Formula  Symmetry  Case  Functional  Theoretical smallest valence-to-conduction band gap at the same k-point [eV]  experimental value
HfZrO4  Pmmn  -0.5% uniaxial strain along [100]  LDA  4.157  -
AlB3N4  P-6m2  at 1 GPa  GW (G₀W₀@PBE)  4.038  -
CaSc2Sn2  P4mm  -  MS2  0.350  -
CdCl2-type CdBr2  -  -  SCAN  3.481  optical gap 4.96 eV (lowest exciton absorption band)
Cs3InI3Br3  R3m  at 1 GPa  HSE06@PBE  3.247  -
cubic CaTiO3  Pm-3m  -  revPBE  2.385  CaTiO3 (orthorhombic perovskite, Pnma): smallest direct gap 3.5 eV (Gamma-Gamma, approximate)
HfZrGe4Si2O16  C2/m  -2.25% biaxial strain in the (001) plane  HSE06@PBE  3.828  -
Li4ScNbN4  P2/m  -3% uniaxial strain along [100]  GGA-PBE  1.103  -
PbZnSSe  P3m1  -  HSE  2.284  -
Hg3AsSe4I  -  2D sheet, +2% biaxial strain in its plane  GLLB-SC  3.056  -
CaZrO3  Pm-3m  on the lattice of CaTiO3  GW (G₀W₀@PBE)  5.357  -
rutile GeO2  P42/mnm  at 2.5 GPa  GW (G₀W₀@LDA)  3.828  GeO2 (rutile, P42/mnm) at ambient pressure: band gap 4.68 eV (10 K, optical absorption)